Calculated properties

Pb₅Ir₃O₁₄ (R3̄m, no. 166) | r2SCAN meta-GGA | bulk modulus 135 GPa
Ba₄Ir₃O₁₀ (Cmce, no. 64) | r2SCAN meta-GGA | bulk modulus 108 GPa
alpha-PbO2-type TiO₂ | r2SCAN+U | bulk modulus 231 GPa [observed: bulk modulus 206 GPa (quasi-hydrostatic compression in a laser-heated diamond anvil cell)]
KSnP (P6₃mc, no. 186) | r2SCAN meta-GGA | bulk modulus 32 GPa
Lu₆Nb₆C₁₁ (C2/m, no. 12) | r2SCAN meta-GGA | bulk modulus 193 GPa
SbTeF₇ (P1, no. 1) | r2SCAN+rVV10 | bulk modulus 21 GPa
Rb2CuTaSe4 (Fddd) | r2SCAN+rVV10 | bulk modulus 21 GPa
AlTi36N40 (P-4) | r2SCAN meta-GGA | bulk modulus 279 GPa
Y₂(CN₂)₃ (C2/m, no. 12) | r2SCAN meta-GGA | bulk modulus 109 GPa
SrBe₄O₅ (C2, no. 5) | r2SCAN meta-GGA | bulk modulus 153 GPa
La₃SnN (P6₃/mmc, no. 194) | r2SCAN meta-GGA | bulk modulus 68 GPa
ThPtGe (F-43m) | r2SCAN meta-GGA | bulk modulus 123 GPa
FeB-type LaSi (Pnma) | r2SCAN meta-GGA | bulk modulus 70 GPa
NdSiC₆ (P6/mmm, no. 191) | r2SCAN+D4 | bulk modulus 132 GPa
VFe3B4 (Pmmn) | r2SCAN meta-GGA | bulk modulus 253 GPa
MgZn₈P₂Se₆ (Imm2, no. 44) | r2SCAN+rVV10 | bulk modulus 67 GPa
ordered Mg₀.₇₅Hg₀.₂₅Se (P4̄3m, no. 215) | r2SCAN+rVV10 | bulk modulus 51 GPa
Ca₇LaW₇SbO₃₂ (P4̄, no. 81) | r2SCAN meta-GGA | bulk modulus 86 GPa
RbAl₆Si₂F₂₇ (P6₃/mmc, no. 194) | r2SCAN meta-GGA | bulk modulus 32 GPa
Zr₅Ni₂Pt₃In₃Sb₂ (C2, no. 5) | r2SCAN meta-GGA | bulk modulus 133 GPa
HfCoAs (Pnma, no. 62) | r2SCAN meta-GGA | bulk modulus 194 GPa
BaZnO₂ (P3₁21, no. 152) | r2SCAN+U | bulk modulus 93 GPa
Sr₄Ta₂S₉ (P2/c, no. 13) | r2SCAN meta-GGA | bulk modulus 47 GPa
In₄ZrSe₆ (P3̄m1, no. 164) | r2SCAN+rVV10 | bulk modulus 29 GPa
Hf₂GaSb₃ (P4̄m2, no. 115) | r2SCAN meta-GGA | bulk modulus 101 GPa
YbSc₂ZrS₆ (C2/m, no. 12) | r2SCAN+rVV10 | bulk modulus 54 GPa
Ba₄Ga₈Ge₁₅ (I4̄2m, no. 121) | r2SCAN meta-GGA | bulk modulus 63 GPa [observed: Ba4Ga8Ge15 (Pm-3n): bulk modulus 67.2 GPa (298 K, X-ray diffraction under pressure)]
SrY3Si4 (Imm2) | r2SCAN+rVV10 | bulk modulus 79 GPa
Hf₃Sn₅O₁₆ (C2, no. 5) | r2SCAN+rVV10 | bulk modulus 199 GPa
VO₂(OH)·H₂O (Pc, no. 7) | r2SCAN+rVV10 | bulk modulus 50 GPa
TiVO₄(OH) (P2₁/c, no. 14) | r2SCAN+U+rVV10 | bulk modulus 75 GPa
Nb₃IrB₄ (Pmmm, no. 47) | r2SCAN meta-GGA | bulk modulus 290 GPa